Simulation summary

Crystal; Space group; Case; experimental value; Method; Result
Pt2Sn2S7Se; Cm; -; -; GGA-PBE; "unit cell dimension a 12.65 Å; lattice parameter b 7.287 Å; lattice parameter c 7.443 Å; ρ_calc 5.513 g/cm3; mean nearest-neighbour distance 2.446 Å; lattice parameter β (conventional cell) 125.2 °"
Hf3Ti2N5; R-3m; +1% uniaxial strain along [0001]; -; GGA-PBE; "unit cell dimension a 3.132 Å; lattice parameter c 38.59 Å; ρ_calc 10.65 g/cm3; mean nearest-neighbour distance 2.209 Å; smallest first-neighbour distance of titanium 2.154 Å; first-shell Ti bond distance (max.) 2.206 Å"
La2CoCuSb4; P-4m2; +0.75% biaxial strain in the (001) plane; -; GGA-PBEsol; "unit cell dimension a 4.418 Å; lattice parameter c 9.821 Å; ρ_calc 7.688 g/cm3; mean nearest-neighbour distance 2.877 Å; smallest first-neighbour distance of lanthanum 3.233 Å; first-shell La bond distance (max.) 3.685 Å"
Chevrel-phase Mo6BaS8; -; -; a = 9.297, c = 11.773 Å (Chevrel phase, rhombohedral, 295 K, neutron powder diffraction); r²SCAN; "unit cell dimension a 9.368 Å; lattice parameter c 11.85 Å; ρ_calc 5.363 g/cm3; mean nearest-neighbour distance 2.456 Å; smallest first-neighbour distance of barium 2.991 Å; first-shell Ba bond distance (max.) 3.252 Å"
GaZnPS; R3m; -; -; GGA-PBEsol; "unit cell dimension a 3.818 Å; lattice parameter c 18.74 Å; ρ_calc 4.171 g/cm3; mean nearest-neighbour distance 2.331 Å; smallest first-neighbour distance of sulfur 2.341 Å; first-shell S bond distance (max.) 2.355 Å"
Bi2SbGaTe6; Cm; +1% biaxial strain in the (100) plane; -; rev-vdW-DF2; "unit cell dimension a 20.25 Å; lattice parameter b 4.329 Å; lattice parameter c 7.564 Å; ρ_calc 6.962 g/cm3; mean nearest-neighbour distance 2.970 Å; smallest first-neighbour distance of bismuth 3.091 Å"
MoTiZr2Se8; P2/m; -1.5% axial strain in the [010] direction; -; PBE+D3(BJ); "unit cell dimension a 6.168 Å; lattice parameter b 3.497 Å; lattice parameter c 12.01 Å; ρ_calc 6.142 g/cm3; mean nearest-neighbour distance 2.583 Å; smallest first-neighbour distance of selenium 2.550 Å"
Sn2GePb5; P3m1; -1.5% axial strain in the [0001] direction; -; GGA-PBEsol; "unit cell dimension a 4.726 Å; lattice parameter c 30.48 Å; ρ_calc 7.583 g/cm3; mean nearest-neighbour distance 2.841 Å; smallest first-neighbour distance of germanium 2.741 Å; first-shell Ge bond distance (max.) 2.810 Å"
Ru2SrBaO6; P4/mmm; -; -; GGA-PBE; "unit cell dimension a 4.010 Å; lattice parameter c 8.012 Å; ρ_calc 6.741 g/cm3; mean nearest-neighbour distance 2.160 Å; smallest first-neighbour distance of strontium 2.778 Å; first-shell Sr bond distance (max.) 2.836 Å"
CdHgZn3S5; R3m; +0.8% biaxial strain in the (0001) plane; -; r²SCAN; "unit cell dimension a 3.964 Å; lattice parameter c 48.79 Å; ρ_calc 5.024 g/cm3; mean nearest-neighbour distance 2.390 Å; smallest first-neighbour distance of cadmium 2.503 Å; first-shell Cd bond distance (max.) 2.519 Å"
GaAl4InN6; P3m1; -; -; LDA; "unit cell dimension a 3.164 Å; lattice parameter c 15.46 Å; ρ_calc 4.664 g/cm3; mean nearest-neighbour distance 1.902 Å; smallest first-neighbour distance of indium 2.048 Å; first-shell In bond distance (max.) 2.167 Å"
Cr2CdCaO6; Pmc21; -; -; PBE+U; "unit cell dimension a 7.571 Å; lattice parameter b 5.357 Å; lattice parameter c 5.388 Å"
Sn2GeSe3; P-3m1; -1.5% biaxial strain in the (0001) plane; -; GGA-PBE; "unit cell dimension a 4.127 Å; lattice parameter c 10.43 Å; ρ_calc 5.901 g/cm3; mean nearest-neighbour distance 2.928 Å; smallest first-neighbour distance of germanium 2.857 Å; first-shell Ge bond distance (max.) 2.857 Å"
MoRb2O4; C2/m; +2.25% axial strain in the [100] direction; unstrained MoRb2O4 (I, monoclinic, C2/m): density 3.877 g/cm³ (X-ray powder diffraction); GGA-PBEsol; "unit cell dimension a 13.03 Å; lattice parameter b 6.151 Å; lattice parameter c 7.806 Å; ρ_calc 3.918 g/cm3; mean nearest-neighbour distance 2.071 Å; smallest first-neighbour distance of rubidium 2.806 Å"
ZnMgO2; P3m1; at 8 GPa; -; GGA-PBEsol; "unit cell dimension a 3.223 Å; lattice parameter c 4.992 Å; ρ_calc 4.500 g/cm3; mean nearest-neighbour distance 1.938 Å; smallest first-neighbour distance of zinc 1.947 Å; first-shell Zn bond distance (max.) 1.955 Å"
Ag2ClBr; P4/nmm; -; -; GGA-PBE; "unit cell dimension a 4.075 Å; lattice parameter c 11.36 Å; ρ_calc 5.829 g/cm3; mean nearest-neighbour distance 2.768 Å"
WTiO5; Cc; (100) biaxial strain, ε = +2.4%; -; GGA-PBE; "unit cell dimension a 12.46 Å; lattice parameter b 5.010 Å; lattice parameter c 5.651 Å; ρ_calc 6.049 g/cm3; mean nearest-neighbour distance 1.815 Å; smallest first-neighbour distance of tungsten 1.773 Å"
AlGa3PAs3; R3m; (0001) biaxial strain, ε = +2%; -; GGA-PBEsol; "unit cell dimension a 4.046 Å; lattice parameter c 38.52 Å; ρ_calc 4.487 g/cm3; mean nearest-neighbour distance 2.431 Å; smallest first-neighbour distance of gallium 2.359 Å; first-shell Ga bond distance (max.) 2.472 Å"
AlGaO3; R-3; +2.4% axial strain in the [0001] direction; -; GGA-PBE; "unit cell dimension a 4.912 Å; lattice parameter c 13.73 Å; ρ_calc 5.025 g/cm3; mean nearest-neighbour distance 1.906 Å; smallest first-neighbour distance of gallium 1.941 Å; first-shell Ga bond distance (max.) 2.148 Å"
InLiO2; P4/mmm; -; -; rev-vdW-DF2; "unit cell dimension a 3.781 Å; lattice parameter c 2.916 Å; ρ_calc 6.124 g/cm3; mean nearest-neighbour distance 2.015 Å; smallest first-neighbour distance of lithium 1.890 Å; first-shell Li bond distance (max.) 1.890 Å"
B4 MgS; -; -; MgS (cubic, Fm-3m): density 2.68 g/cm³ (theoretical density); GGA-PBEsol; "unit cell dimension a 4.025 Å; lattice parameter c 6.417 Å; ρ_calc 2.079 g/cm3; mean nearest-neighbour distance 2.444 Å"
Ti3SrBa2O9; Cmmm; -2.4% axial strain in the [100] direction; -; r²SCAN; "unit cell dimension a 5.483 Å; lattice parameter b 16.91 Å; lattice parameter c 3.997 Å; ρ_calc 5.823 g/cm3; mean nearest-neighbour distance 2.125 Å; smallest first-neighbour distance of barium 2.742 Å"
Al2InSc4N7; R3m; +1.5% axial strain in the [1-100] direction; -; GGA-PBE; "unit cell dimension a 3.176 Å; lattice parameter c 53.27 Å; ρ_calc 4.830 g/cm3; mean nearest-neighbour distance 2.188 Å; smallest first-neighbour distance of nitrogen 2.125 Å; first-shell N bond distance (max.) 2.324 Å"
SnZnPAs; I212121; (001) biaxial strain, ε = -2%; -; GGA-PBE; "unit cell dimension a 5.684 Å; lattice parameter b 5.713 Å; lattice parameter c 11.92 Å; ρ_calc 4.978 g/cm3; mean nearest-neighbour distance 2.449 Å; smallest first-neighbour distance of zinc 2.382 Å"
Ni3CoSi8; R-3m; -1% axial strain in the [100] direction; -; LDA; "unit cell dimension a 3.747 Å; lattice parameter c 36.98 Å; ρ_calc 5.059 g/cm3; mean nearest-neighbour distance 2.283 Å; smallest first-neighbour distance of silicon 2.254 Å; first-shell Si bond distance (max.) 2.659 Å"
FeSc3Si2; Pnma; -; -; GGA-PBE; "unit cell dimension a 10.76 Å; lattice parameter b 4.076 Å; lattice parameter c 9.627 Å"
AlIn2As2Sb; Imm2; -; -; r²SCAN; "unit cell dimension a 4.312 Å; lattice parameter b 4.344 Å; lattice parameter c 18.37 Å; ρ_calc 5.099 g/cm3; mean nearest-neighbour distance 2.606 Å; smallest first-neighbour distance of aluminum 2.521 Å"
PtNiSi2; Pmc21; -; -; LDA; "unit cell dimension a 3.425 Å; lattice parameter b 5.752 Å; lattice parameter c 5.339 Å; ρ_calc 9.787 g/cm3; mean nearest-neighbour distance 2.304 Å; smallest first-neighbour distance of silicon 2.280 Å"
Hf2SrBaO6; P4/mmm; (001) biaxial strain, ε = +0.8%; -; GGA-PBE; "unit cell dimension a 4.199 Å; lattice parameter c 8.300 Å; ρ_calc 7.692 g/cm3; mean nearest-neighbour distance 2.254 Å; smallest first-neighbour distance of hafnium 2.050 Å; first-shell Hf bond distance (max.) 2.100 Å"
L1₀-ordered AuAg; -; -; -; r²SCAN; "unit cell dimension a 2.885 Å; lattice parameter c 4.179 Å; ρ_calc 14.55 g/cm3; mean nearest-neighbour distance 2.885 Å; smallest first-neighbour distance of silver 2.885 Å; first-shell Ag bond distance (max.) 2.921 Å"
delafossite AlCuO2; R-3m; -; a = 2.854, c = 16.926 Å (delafossite, single crystal, hexagonal setting, single-crystal X-ray diffraction), density 5.104 g/cm³ (rhombohedral, X-ray); GGA-PBE; "unit cell dimension a 2.882 Å; lattice parameter c 17.12 Å; ρ_calc 4.957 g/cm3; mean nearest-neighbour distance 1.895 Å"
In3V2Er12; I4/mmm; -; -; GGA-PBE; "unit cell dimension a 9.725 Å; lattice parameter c 9.817 Å"